Calculated properties

According to hybrid DFT (HSE06), Zr2Ni2AlSb (I-42d, no. 122) has a max. Γ phonon freq. (computed cell) of 331.4 cm^-1.

According to DFT (LDA), chlorine monofluoride (P2_1/c, no. 14) (at a pressure of 3 GPa) has a lowest zone-centre optic mode frequency (negative when imaginary) of 72.12 cm^-1.

At the HISS+SOC level, In5PAs3Sb (R3m, no. 160) shows a calculated electronic band gap of 0.0 eV.

According to HSE06+D3(BJ), InSnTe3 (P-31m, no. 162) has an enthalpy of formation of -0.2 eV/atom.

According to r²SCAN+D3(BJ)-ATM, KNaPH (P3m1) has a directionally averaged hole effective mass (harmonic mean) of 1.073 m_0.

At the hybrid DFT (HSE06) level, CdAl4P4Se (R3m, no. 160) shows a calculated direct gap Eg,dir of 3.094 eV.

According to PET-OMat-S (machine-learned potential), NbAg3 (P4/nmm, no. 129) (remark: without LO-TO splitting) has a highest optical phonon frequency at Γ of 213 cm^-1.

According to SOGGA11-X, GaAlS3 (Cc, no. 9) (+1% strain applied along the [001] axis) has a calculated electronic band gap of 5.2 eV.

According to DFT-PBEsol, Na2K (P63/mmc) has a C33 of 10.89 GPa, a C44 of 2.70 GPa, a Voigt-Reuss-Hill Poisson ratio ν_VRH of 0.282, a longitudinal wave speed cL in a polycrystal of 3.161 km s⁻¹, a S-wave velocity of the polycrystalline material of 1.743 km s⁻¹ and a θD from the mean sound velocity of 160.6 K.

At the hybrid DFT (HSE06) level, MgLa2Al7 (P-4m2, no. 115) (remark: doubtful: it includes the strain energy of another functional's geometry) shows an enthalpy of formation of -0.4 eV/atom.

At the HISS level, La2AlTe (P4/mmm) shows a C44 of 16.83 GPa.

According to PET-MAD-S 1.6 (machine-learned potential), Ta2WSi6 (C222, no. 21) (remark: without LO-TO splitting) has a highest optical phonon frequency at Γ of 418 cm^-1.

At the DFT (LDA) level, wurtzite CdTe (P63mc) (-1% uniaxial strain along [0001]) shows a cell volume per atom of 33 Å3/atom. Measurements on unstrained CdTe (F-43m) find a volume of 34.01 Å³/atom (diffraction).

At the r²SCAN+SOC level, Al3Sb2As (Cm, no. 8) (remark: doubtful: it includes the strain energy of another functional's geometry) shows an enthalpy of formation of -0.4 eV/atom.

According to DFT (r2SCAN), WMoPtAl (F-43m, no. 216) (lattice parameters set to WMoNiAl values) has a density of electronic states g(E) within roughly 0.2 eV on either side of the Fermi level of 0.677 states/eV per atom and a mean carrier speed at the Fermi energy of 3.733 10⁵ m/s.

At the PET-OMAD-S (machine-learned potential) level, Mo3GaC2 (P6_3/mmc, no. 194) shows a bulk modulus K of 213 GPa.